Simulation summary

compound & symmetry & system & experiment & method & remark & result \\
\hline
21R-SiC & R3m & -0.8% biaxial strain in the (0001) plane & unstrained SiC (alpha, wurtzite, P63mc): electron mass 0.6 m_e (300 K) & GGA-PBEsol & - & me* 0.50 m0 \\
Ni4Al2BiSb & Pm & - & - & PET-OMat-S (machine-learned potential) & - & V/N 15 Å³ per atom \\
GeTiO4 & P312 & (0001) biaxial strain, ε = +0.5% & - & r²SCAN & - & strain energy -0.076 meV per atom; mean in-plane stress (negative in compression) 0.132 GPa \\
ordered Na0.5Li0.5VO3 & C2/c & (001) biaxial strain, ε = +2% & - & GGA-PBEsol & - & longest V bond length in the first coordination shell 1.788 Å; out-of-plane strain normal to (001) -0.822 % \\
ordered LiTa0.5Nb0.5O3 & R-3 & - & - & r²SCAN+rVV10 & - & me* 0.66 m0 \\
Ge2SiN4 & P21/m & - & - & GGA-PBE & - & shortest center-to-vertex distance in the Ge coordination polyhedron 1.839 Å; longest Ge bond length in the first coordination shell 1.870 Å \\
ordered Cd0.5Zn0.5O & P3m1 & (0001) biaxial strain, ε = +1% & - & GGA-PBE & - & out-of-plane strain normal to (0001) -0.942 % \\
Al3B5N8 & Amm2 & under an applied pressure of 6 GPa & - & r²SCAN+D3(BJ) & - & V/N 10 Å³ per atom \\
NbW2Mo & Pm & - & - & r²SCAN & - & cell parameter a 2.763 Å; b-axis length 4.512 Å; unit cell dimension c 5.310 Å; density ρ 14.17 g/cm3; mean nearest-neighbour distance 2.757 Å; β angle of the conventional unit cell 99.91 deg \\
ordered Ni2Ge0.25Si0.75 & Imm2 & under an applied pressure of 8 GPa & - & r²SCAN+rVV10 & - & V/N 10 Å³ per atom \\
Sr2ZrSnO6 & P4/mmm & at 2.5 GPa & - & MACE-MPA-0 (machine-learned potential) & - & V/N 14 Å³ per atom \\
ZrSeTe & - & sheet, +2% biaxial strain in its plane & - & PET-OMAD-S (machine-learned potential) & - & strain energy 5.574 meV per atom; average in-plane stress σ2D (+ tensile, − compressive) 1.038 N/m \\
Cs2TiGe3O9 & P63/m & (0001) biaxial strain, ε = -0.75% & unstrained Cs2TiGe3O9 (P63/m): a = 7.191, c = 10.36 Å (diffraction) & GGA-PBE & - & cell parameter a 7.263 Å; unit cell dimension c 10.59 Å; density ρ 4.636 g/cm3; mean nearest-neighbour distance 1.953 Å; shortest center-to-vertex distance in the O coordination polyhedron 1.743 Å; longest O bond length in the first coordination shell 1.820 Å \\
ordered CdS0.6Se0.4 & Cm & (001) biaxial strain, ε = +1.5% & - & r²SCAN & - & me* 0.12 m0 \\
B4 magnesium oxide & - & - & - & GGA-PBE & doubtful: it includes the strain energy of another functional's geometry & relative energy vs. the P42/mnm polymorph -19.88 meV per atom \\
In2GaAlSe6 & Cm & - & - & r²SCAN & - & harmonic mean of the directional hole effective masses 0.926 m0 \\
Sr3PbF8 & Pm-3m & - & - & PBE0@PBE & - & calculated smallest direct gap 7.916 eV \\
KO4Cl & F-43m & - & KO4Cl (Pnma): band gap 6.0 eV (approximate value) & HSE & - & calculated smallest direct gap 6.874 eV \\
ordered Na0.5Li0.5SbF6 & R-3m & - & - & GGA-PBE & - & me* 0.97 m0 \\
R8 Si & R-3 & -1% biaxial strain in the (0001) plane & - & SCC-DFTB (tight binding) & - & strain energy 2.380 meV per atom; mean in-plane stress (negative in compression) -2.122 GPa \\
cubic zirconia & - & under an applied pressure of 3 GPa & - & PET-OMat-S (machine-learned potential) & - & lowest optical phonon frequency at Γ (imaginary shown as negative) 238.6 cm^-1 \\
CaMg3H8 & Immm & under an applied pressure of 3 GPa & - & PBE+D3(BJ) & - & calculated smallest direct gap 3.316 eV \\
Sb2SeTe2 & R3m & +0.8% biaxial strain in the (0001) plane & unstrained Sb2SeTe2 (alloy, R-3m): band gap 0.38 eV (4.2 K, infrared transmission) & PBE+D4 & doubtful: the gap is so narrow that the bands may be crossed or inverted & calculated band-gap energy 0.1 eV \\
ordered CoNiSi0.5Ge1.5 & Pm & uniaxially strained by -1% along [010] & - & GGA-PBEsol & - & calculated band-gap energy 0.0 eV \\